Simulation summary

crystal & space group & system & theory & remark & net spin moment [μ_B/atom] & experimental value \\
\hline
Mn$_4$Fe$_2$AlGa & Pmmm, No. 47 & (1,1) superlattice & vdW-DF & - & 1.40 & - \\
LaPrFe2Ge6 & Pmn21 & 2 + 2 superlattice & r²SCAN & - & 0.34 & - \\
MnFeNi$_4$GaSi & P4mm, No. 99 & (2,2) superlattice & r²SCAN & doubtful: it relaxed to a cell whose proportions differ from the given one's by over 8% & 1.05 & - \\
CdCoNiIn & F-43m & - & HISS & not the ground state & 0.45 & - \\
MnCu5 & Amm2 & - & HSE06 & not the ground state & 0.75 & - \\
zircon-type gadolinium orthoarsenate & - & - & r²SCAN & - & 1.17 & - \\
gadolinium indate (GdInO$_3$) & P3m1, No. 156 & (1,1) superlattice & HSE06 & - & 1.40 & - \\
HfFe$_4$Zn & F$\bar{4}$3m, No. 216 & - & PBEsol & - & 0.96 & - \\
Hf$_8$VMo & P2$_1$/m, No. 11 & (2,2) superlattice & HSE06 & - & 0.23 & - \\
Ti$_2$GaZn$_3$ & R$\bar{3}$m, No. 166 & - & r²SCAN & - & 0.40 & - \\
BaCo$_3$Pb$_2$ & P6/mmm, No. 191 & - & LDA (VWN) & doubtful & 0.07 & - \\
ordered Cr$_2$Al$_{0.5}$Ga$_{0.5}$ & P4/mmm, No. 123 & (1,1) superlattice & AM05 & - & 0.00 & - \\
FeCoSi & Pnma & - & rVV10 & - & 0.73 & - \\
FePt$_4$Pd$_3$ & I4/mmm, No. 139 & - & PBEsol+SOC & - & 0.61 & - \\
Pt4NiCu3 & P4/mmm & - & HSE06 & - & 0.20 & - \\
CoIrPt$_2$Cu$_2$ & C2/m, No. 12 & (1,1) superlattice & BEEF-vdW & - & 0.44 & - \\
FeCo$_3$Ga$_2$ & Cmmm, No. 65 & - & LDA & - & 0.84 & - \\
Eu$_2$Zn$_4$Si$_3$Ge & Amm2, No. 38 & - & r²SCAN & - & 1.39 & - \\
NdPt$_2$Ge$_2$ & I4/mmm, No. 139 & - & PBEsol & - & 0.71 & - \\
neptunyl(VI) fluoride (NpO$_2$F$_2$) & - & nanosheet & r2SCAN+rVV10 & - & 0.20 & - \\
V$_2$SiGeO$_4$ & R$\bar{3}$m, No. 166 & (2,2) superlattice & r²SCAN & - & 0.52 & - \\
NbVFe & P4/mmm, No. 123 & (1,1) superlattice & LDA (VWN) & - & 0.16 & - \\
inverse Heusler Fe$_2$CoGe & - & - & PBEsol & - & 1.25 & saturation moment per atom 1.25 μB (polycrystal, 5 K, SQUID magnetometry at 5 T) \\
Mn$_2$Ga$_2$Se$_5$ & - & nanosheet & BEEF-vdW & not the ground state & 1.08 & - \\
CrFeIrPt & Pmm2 & 2 + 2 superlattice & PBEsol & not the ground state; doubtful & 0.32 & - \\
MnVRh$_2$ & P4/mmm, No. 123 & (2,2) superlattice & HSE06 & not the ground state & 1.05 & - \\
Mn$_2$Co$_2$SiGe & P$\bar{6}$m2, No. 187 & (1,1) superlattice & PBEsol+SOC & - & 0.87 & - \\
Co3Al & Fm-3m & - & MS-PBEl & - & 1.15 & - \\
B2 VFe & - & - & r²SCAN & doubtful & 0.42 & saturation moment per atom 0.49 μB (CuZn type, 0 K, ordered state) \\
Co$_2$Pt & Pnma, No. 62 & - & SOGGA & - & 1.29 & - \\
iron hemiboride (Fe$_2$B) & I4/mcm, No. 140 & - & r²SCAN & - & 1.47 & saturation moment per atom 1.28 μB (Al2Cu type, bulk magnetic measurements) \\
Eu$_2$Li$_2$Te$_2$HF & P2$_1$/m, No. 11 & (2,2) superlattice & PBEsol0 & - & 1.75 & - \\